Computed values

Within DFT-PBEsol, a sheet of Mn2S2Se is found to have a work function φ of 5.5 eV.
Al10CuPt4 (I4/mmm) was studied in EAM (force field), where its lowest zone-center optical phonon frequency (negative if imaginary) equals -31.14 cm⁻¹.
LaCd4Sr (F-43m) was studied in PET-MAD-S 1.6 (machine-learned potential), where its G_Hill equals 31.61 GPa, its Young's modulus E in the Hill approximation equals 78.51 GPa, its second-order elastic constant C11 equals 96.85 GPa, its second-order elastic constant C12 equals 27.62 GPa and its second-order elastic constant C44 equals 29.75 GPa.
α-caesium lead triiodide (Pm-3m) was studied in CHGNet 0.3.0 (machine-learned potential), where its lowest zone-center optical phonon frequency (negative if imaginary) equals -53.57 cm⁻¹.
Within PET-OMat-S (machine-learned potential), AlTa6SiC4 (P-6m2) is found to have a ΔHf of -0.6 eV atom⁻¹.
CaFe2S4 (I41/amd) was studied in DFT-r2SCAN (remark: doubtful: the average over energy may be far from the value at the Fermi level itself, and can even change the other way), where its DOS within ~0.4 eV of EF equals 0.608 states/eV per atom.
Within DFT-r2SCAN, Zr4Ni4GeSi3 (Pm) (on the lattice of Ti4Ni4GeSi3) is found to have a DOS within ~0.4 eV of EF of 0.367 states/eV per atom.
Within MACE-MPA-0 (machine-learned potential), VPtNi (Imm2) (+2% uniaxial strain along [100]) is found to have an elastic strain energy of 3.747 meV/atom and a uniaxial stress (tension positive) of 4.315 GPa.
Cu2NiCoTi4 (P4mm) (+3.6% (110) biaxial strain) was studied in EAM (force field), where its elastic strain energy equals 22.52 meV/atom and its avg. in-plane stress (+ = tension) equals 6.243 GPa.
Within PBE+SOC, TiSiC2 (P6_3mc) is found to have a calculated direct gap Eg,dir of 1.016 eV.
orthorhombic molybdenum hemicarbide was studied in DFT-r2SCAN, where its DOS within ~0.4 eV of EF equals 0.546 states/eV per atom.
AlGaNP (Pmm2) was studied in DFT-PBE (remark: doubtful), where its DOS within ~0.2 eV of EF equals 0.036 states/eV per atom.
Sn2ZnNi (P-3m1) was studied in DFT-PBE (remark: doubtful: it includes the strain energy of another functional's geometry), where its ΔHf equals -0.1 eV atom⁻¹.
Within DFT-PBEsol, rhombohedral tetraaluminium tricarbide (R-3m) (+3% (0001) biaxial strain) is found to have an out-of-plane strain normal to (0001) of -0.852 %.
Hf8O13 (R-3) (-1.6% (10-10) biaxial strain) was studied in PBE0@PBE, where its calculated direct gap Eg,dir equals 1.919 eV.
Fe2CoPd (P4/mmm) (-1.2% biaxial strain in the (001) plane) was studied in DFT-PBE, where its calculated band-gap energy equals 0.0 eV.
NbRuSr2O6 (C2/m) (biaxially strained by +1.6% in the (001) plane, cell otherwise fixed) was studied in RPBE, where its total magnetic moment per atom equals 0.1 μB per atom.
NdPt5 (P6/mmm) was studied in DFT-PBEsol, where its volume equals 18 A^3/atom. In the lab, NdPt5 (P6/mmm) shows a volume of 18.12 Å³/atom (diffraction).
HgZn3Se4 (Pm) was studied in Stillinger-Weber (force field), where its G_Hill equals 26.26 GPa and its Young's modulus E in the Hill approximation equals 69.37 GPa.
PdBeF6 (R-3) was studied in DFT-PBE, where its harmonic average of the effective mass of holes over crystal directions equals 3.164 m₀.
Within DFT-PBEsol, HfTi3Si4 (Pm) (-3% biaxial strain in the (001) plane) is found to have a DOS within ~0.2 eV of EF of 0.316 states/eV per atom.
Ga2InSc3N6 (Cm) was studied in r2SCAN+rVV10 (remark: doubtful: it includes the strain energy of another functional's geometry), where its ΔHf equals -1.2 eV atom⁻¹.
Within DFT-HSE06, a 2D sheet of Sn2TiZrS8 is found to have a conduction band minimum below the vacuum level of 6.1 eV.
Within DFT-PBE, Zn5CdO6 (P3m1) (biaxially strained by -1.5% in the (0001) plane, cell otherwise fixed) is found to have an avg. in-plane stress (+ = tension) of -4.190 GPa.